crystal	space group	system	theory	computed electronic band gap [eV]	measured
TaMoC$_2$	#187	-	WC	0.0	-
ZnHg$_2$SSe$_2$	#156	-	HSE12s	0.0	-
Ir$_2$Cu$_3$Al$_3$	#156	ε$_{biax}$ = +0.5% in the (0001) plane	r2SCAN meta-GGA	0.0	-
V$_3$GaC	#63	at 1.5 gigapascals	DFT (PBEsol)	0.0	-
ordered Zr$_{0.5}$Ti$_{0.5}$O$_2$	#113	under uniaxial strain of -1% in the [001] direction	evGW0@r²SCAN	4.4	unstrained Zr0.5Ti0.5O2 (alloy, Pbcn): band gap = 3.65 eV (diffuse reflectance at room temperature)
ordered GeS$_{0.5}$Te$_{1.5}$	#164	-	HSE06 hybrid DFT	0.0	-
Ga$_3$B$_3$As$_4$Bi$_2$	#156	under uniaxial strain of +1.5% in the [11-20] direction	DFT (PBEsol)	0.0	-
YAuPd$_4$	#216	-	HSE06 hybrid DFT	0.0	-
Sr$_2$PbB$_3$P$_3$O$_{15}$	#5	uniaxial strain ∥ [100]: +3%, transverse dimensions constant	HSEsol	6.4	-
CaSbAsO$_6$	#149	-	HSE06 hybrid DFT	5.1	-
Ti$_3$Co$_4$Ag	#166	-	r2SCAN meta-GGA	0.0	-
ordered TiCl$_{1.5}$Br$_{1.5}$	#38	biaxially strained by +3% in the (010) plane, cell otherwise fixed	HSE06+D3(BJ)	1.6	-